According to WC, a 2D slab of SnGeS₄ (+1% in-plane uniaxial strain perpendicular to the shortest lattice vector) has an electron affinity χ of 5.9 eV.
According to r²SCAN, BaHfN₂ (space group R3m) has a calculated direct band gap of 2.587 eV. In experiments on BaHfN2 (P4/nmm), the smallest direct gap is 2.18 eV (298 K, diffuse reflectance).
According to r²SCAN+rVV10, Ru₂CoPtAl₄ (space group P4/mmm) (remark: doubtful: it includes the strain energy of another functional's geometry) has a formation energy of -0.8 eV atom⁻¹.
At the SevenNet-0 (machine-learned potential) level, Nb₂O₅ (space group Pmm2) (ε_biax = +1% in the (010) plane) shows a V/N of 13 A^3/atom. Experimentally, unstrained Nb2O5 (C2/c) has a volume of 11.91 Å³/atom (diffraction).